r²SCAN run on SbO5P (Fddd, no. 70) finished: atomic volume = 12.3 A^3/atom [observed: SbO5P (C2/c): volume = 12.35 Å³/atom (diffraction)]
r²SCAN+rVV10 run on C8H6N2S3 (P2_1/c, no. 14) finished: number of 3p electrons per sulfur atom in filled states = 4.1, mean energy of the filled sulfur 3p states measured from the valence band edge = -2.58 eV
r²SCAN run on SnAg3 (P-6m2, no. 187) finished: principal EFG component V_zz at the Sn site = -5.51 ×10²¹ V/m², electric field gradient asymmetry η at the tin nucleus = 0.00
r²SCAN+rVV10 run on BiK2RbSe3 (P2_13, no. 198) finished: number of 6p electrons per bismuth atom in filled states = 2.6, number of 4p electrons per selenium atom in filled states = 5.0, mean energy of the filled selenium 4p states measured from the valence band edge = -0.87 eV
r²SCAN run on In2SrBa2 (P-3m1, no. 164) finished: dip position in the reflection spectrum = 600 nm, reflectance at the dip = 53 %
r²SCAN run on SnPd2Y2 (C2/c, no. 15) finished: ⟨V_Bader⟩(Y) = 16.3 Å^3, ⟨V_Bader⟩(Pd) = 24.3 Å^3, ⟨V_Bader⟩(Sn) = 28.2 Å^3
r²SCAN+rVV10 run on Zr(NH2)2F2 (C2/m) finished: E_form = -1.58 eV per atom
r²SCAN run on Al2Pd4YLa (P-6m2, no. 187) finished: elastic constant C11 = 169 GPa, elastic constant C12 = 87.2 GPa, elastic constant C13 = 67.5 GPa, elastic constant C33 = 130 GPa, elastic constant C44 = 29.2 GPa
r²SCAN+rVV10 run on TlCaNdCl6 (P-31c) (remark: 4f levels left out) finished: distance to the convex hull = 72 meV atom⁻¹, density = 3.46 g/cm3, formation energy with SOC = -2.355 eV per atom
r²SCAN+U run on W2FeLiO8 (C2/c, no. 15) finished: ⟨V_Bader⟩(Li) = 3.2 Å^3, ⟨V_Bader⟩(Fe) = 7.6 Å^3, ⟨V_Bader⟩(W) = 8.8 Å^3, ⟨V_Bader⟩(O) = 12.8 Å^3
r²SCAN run on Ba2Au4ZnSn3 (P-4m2) finished: plasma energy ħω_p = 4.39 eV, rms band velocity at the Fermi level = 6.80 ×10⁵ m/s, resistivity–mean free path product (ρλ) = 18.6 ×10⁻¹⁶ Ω m², smallest principal plasma frequency = 3.65 eV, maximum plasma frequency = 4.72 eV, figure of merit ρλ along the optimal transport axis = 16.0 ×10⁻¹⁶ Ω m²
r²SCAN run on IrTi2 (Cmcm, no. 63) finished: number of 3d electrons per titanium atom in filled states = 2.9, DOS-weighted average of E − E_F over occupied Ti 3d states = -2.05 eV, number of 5d electrons per iridium atom in filled states = 7.9, DOS-weighted average of E − E_F over occupied Ir 5d states = -3.89 eV
r²SCAN run on GaIn2Au (R3m, no. 160) finished: number of 4s electrons per gallium atom in filled states = 1.4, DOS-weighted average of E − E_F over occupied Ga 4s states = -5.33 eV, number of 4p electrons per gallium atom in filled states = 1.8, DOS-weighted average of E − E_F over occupied Ga 4p states = -3.51 eV
r²SCAN run on BiPd9La2 (P4/mmm, no. 123) finished: ε″ (interband, 3 eV) = 17, ε″ (interband, 5 eV) = 9.9
r²SCAN run on ZnLi2SiSe4 (I-4, no. 82) finished: E_form = -0.99 eV per atom
r²SCAN+U run on MnZnCa3O6 (R-3c, no. 167) finished: electron effective mass = 5.10 m_e
r²SCAN+rVV10 run on UTa2OS6Cl6 (P-1) finished: Ta–O nearest-neighbor distance = 1.99 Å, minimum S–S interatomic distance = 2.07 Å, Ta–Cl nearest-neighbor distance = 2.30 Å, U–O nearest-neighbor distance = 2.30 Å, U–Cl nearest-neighbor distance = 2.74 Å
r²SCAN run on Li3BaTcN3 (R-3) finished: distance to the convex hull = 0.0 meV atom⁻¹, energy of cohesion = 4.13 eV per atom, density = 4.84 g/cm3
r²SCAN + spin-orbit coupling run on GaPbBrCl4 (C2/m, no. 12) finished: spin splitting of the valence band = 0.00 meV, coefficient α of the SOC-induced valence-band spin splitting = 0.00 eV Å, spin splitting Δ_CB = 0.00 meV, CB spin-splitting coefficient α = 0.00 eV Å
r²SCAN run on Mn2CaAsN (Cmcm, no. 63) finished: number of 2p electrons per nitrogen atom in filled states = 4.6, mean energy of the filled nitrogen 2p states measured from the valence band edge = -3.31 eV
r²SCAN+U shifted to the HSE06 gap run on MoCrSr2O6 (P2_1/c, no. 14) finished: calculated absorption edge offset above E_g = 0.69 eV, direct optical absorption onset E_onset at 10 μm⁻¹ = 1.63 eV, direct absorption coefficient at 589 nm = 3.3 per μm, theoretical maximum power conversion efficiency of a 0.5 μm thick solar cell from direct absorption = 14.2 %
r²SCAN run on Pt3Ga2S2 (R-3m) finished: atomic volume = 17.3 A^3/atom
r²SCAN run on La2C2Se (C2/c) finished: reflectance at a wavelength of 450 nm = 15 %, reflectance at a wavelength of 550 nm = 33 %, reflectance at a wavelength of 633 nm = 56 %, reflectance at a wavelength of 650 nm = 57 %
r²SCAN+rVV10 run on Y3Ca2Se6 (C2/m, no. 12) finished: unscreened Drude plasma frequency ħω_p = 2.82 eV, lowest bare plasma energy over all polarisations = 2.58 eV, first (lowest) plasmon energy = 1.19 eV, onset of interband transitions = 3.09 eV, width Δ(ħω) of the transparency band above the plasmon = 1.89 eV, total solar absorptance of an opaque surface = 74 %